{"formula": "PbMg₂P₂", "sg": "P6₃/mmc, #194", "xc": "HSE06", "computed band gap [eV]": 0.75}
{"formula": "PdAsSe", "sg": "P2₁3, #198", "xc": "r2SCAN+rVV10", "computed band gap [eV]": 0.00}
{"formula": "WKO₂N", "sg": "Pbcm, #57", "xc": "HSE06", "computed band gap [eV]": 3.79}
{"formula": "SnBa₃N", "sg": "Pnma, #62", "xc": "r2SCAN+rVV10", "computed band gap [eV]": 0.00}
{"formula": "ordered K₀.₅Na₀.₅AsH₂", "sg": "C2, #5", "xc": "DD-r2SCANH with spin-orbit coupling", "computed band gap [eV]": 4.07}
{"formula": "RbOH·H₂O", "sg": "Cmc2₁, #36", "xc": "HSE06", "computed band gap [eV]": 6.06}
{"formula": "ordered In₀.₂₅Al₀.₇₅P", "sg": "R3m, #160", "case": "start: r²SCAN", "xc": "GW (G₀W₀@r2SCAN)", "computed band gap [eV]": 2.07}
{"formula": "Nb5Co3B10", "sg": "C2/m", "xc": "r2SCAN", "computed band gap [eV]": 0.00}
{"formula": "BrF₅", "sg": "I4, #79", "xc": "r2SCAN", "computed band gap [eV]": 4.30}
{"formula": "YNaCl₄", "sg": "P1̄, #2", "xc": "HSE06", "computed band gap [eV]": 5.82}
{"formula": "CdSiAs2", "sg": "P-4m2", "xc": "r2SCAN+rVV10", "computed band gap [eV]": 0.00, "observed": "CdSiAs2 (I-42d): band gap = 1.6 eV"}
{"formula": "TaO₂F", "sg": "P4/mmm, #123", "xc": "HSE06", "computed band gap [eV]": 3.07, "observed": "TaO2F (Pm-3m): optical gap = 4.1 eV (powder, diffuse reflectance)"}
{"formula": "YSbO₄", "sg": "P2/c, #13", "xc": "HSE06", "computed band gap [eV]": 4.61}
{"formula": "ordered Na₀.₅Li₁.₅S", "sg": "Pmc2₁, #26", "xc": "HSE06", "computed band gap [eV]": 4.67}
{"formula": "RhCoLi₂S₄", "sg": "P2/m, #10", "xc": "HSE06", "computed band gap [eV]": 1.84}
{"formula": "GaSrI₅", "sg": "I4̄, #82", "xc": "DD-r2SCANH with spin-orbit coupling", "computed band gap [eV]": 3.99}
{"formula": "ThNF", "sg": "P-3m1", "xc": "HSE06", "computed band gap [eV]": 3.34, "observed": "ThNF (R-3m): band gap = 3.0 eV (approximate experimental value)"}
{"formula": "δ-NH₄Br", "xc": "HSE06", "computed band gap [eV]": 5.44}
{"formula": "ordered HfSe₀.₄S₂.₆", "sg": "P2₁/m, #11", "xc": "HSE06+D3", "computed band gap [eV]": 1.79}
{"formula": "mixed-valence perovskite AuCsI₃", "xc": "HSE06", "computed band gap [eV]": 1.06, "observed": "optical gap = 1.31 eV (distorted perovskite, optical reflectivity)"}
{"formula": "LiKO", "sg": "P6₃/mmc, #194", "xc": "HSE06", "computed band gap [eV]": 4.22}
{"formula": "ordered In₀.₅Ga₀.₅S", "sg": "P1̄, #2", "xc": "HSE06", "computed band gap [eV]": 2.51}
{"formula": "AgC₄N₃", "sg": "R3̄c, #167", "xc": "HSE06", "computed band gap [eV]": 3.95}
{"formula": "TiO₅S", "sg": "Cmcm, #63", "xc": "r2SCAN+D3", "computed band gap [eV]": 2.65}
{"formula": "CuCd4PS3", "sg": "P3m1", "xc": "HSE06", "computed band gap [eV]": 0.15}
{"formula": "Zr₃Rb₄Se₁₄", "sg": "C2/c, #15", "xc": "HSE06", "computed band gap [eV]": 2.11}
{"formula": "ordered CuI₀.₅Br₀.₅", "sg": "I4̄2d, #122", "xc": "HSE06", "computed band gap [eV]": 2.46}
{"formula": "LiBePdBr5", "sg": "Cm", "xc": "HSE06", "computed band gap [eV]": 1.68}
{"formula": "Rb₂Te₂", "sg": "Pbam, #55", "xc": "HSE06", "computed band gap [eV]": 1.64}
{"formula": "UBaNa₂OS₄", "sg": "Pm, #6", "xc": "HSE06", "computed band gap [eV]": 1.65}
{"formula": "ReO3-type UO₃", "xc": "HSE06", "computed band gap [eV]": 3.25, "observed": "band gap = 2.17 eV (experimental value quoted from Idriss)"}
{"formula": "rock-salt ThN", "sg": "Fm-3m", "xc": "r2SCAN", "computed band gap [eV]": 0.00}